Calculated properties

[PBEsol] BiGaSe3 (space group P21/m), (110) surface, 13.9 Å film: ionization potential = 5.76 eV
[HSE06] Ba6Al2Sb4SO17 (space group C2/m, No. 12): density of states within about 0.4 eV of the Fermi level = 0.056 states/eV per atom
[PBEsol] La5GaSe4(100) surface (space group I4/m, No. 87), slab thickness = 14.4 Å: work function = 2.64 eV
[r2SCAN+SOC] TaNb2Mo3 (space group Amm2), (110) surface, 7.8 Å film (remark: doubtful: it includes the strain energy of another functional's geometry): surface energy = 3.02 J/m²
[SevenNet-l3i5 (machine-learned potential)] Zr2Ti2C3 (space group C2/m), (010) surface, 6.5 Å film: surface energy = 2.56 J/m²
[PBEsol] PdAl4Si(11-20) surface (space group R-3m, No. 166), slab thickness = 4.2 Å: surface energy = 1.20 J/m²
[r2SCAN+rVV10] germanium(II) sulfide (space group P3m1, No. 156) (remark: doubtful: it relaxed to a cell whose proportions differ from the given one's by over 8%): volume = 23.7 Å³ per atom [lab value: GeS (Pnma): volume 20.48 Å³/atom (diffraction)]
[HSE06] Sn3Ge3Se5Te (space group P1, No. 1), neutral tin antisite on the germanium site (next to 6 Se), calculated in a cell of 36 atoms: calculated widest gap near the Fermi level = 0.420 eV, calculated gap between filled and empty levels = 0.420 eV
[PBEsol] La3Y3P2As4 (space group C2, No. 5): energy of formation = -1.56 eV per atom
[MGGAC] LaAuAs (space group P3m1, No. 156), neutral arsenic antisite on the gold site, calculated in a cell of 27 atoms (remark: doubtful: a reported test of magnetic order or of stability may not show what is said of it): density of states within about 0.4 eV of the Fermi level = 0.381 states/eV per atom
[HSE06] Ba2TiRuO6 (space group Fm-3m, No. 225): net moment = 0.20 μB per atom
[optPBE-vdW] ordered BaMg0.5Zn1.5Ga2 (space group C222, No. 21): density of states within about 0.4 eV of the Fermi level = 0.532 states/eV per atom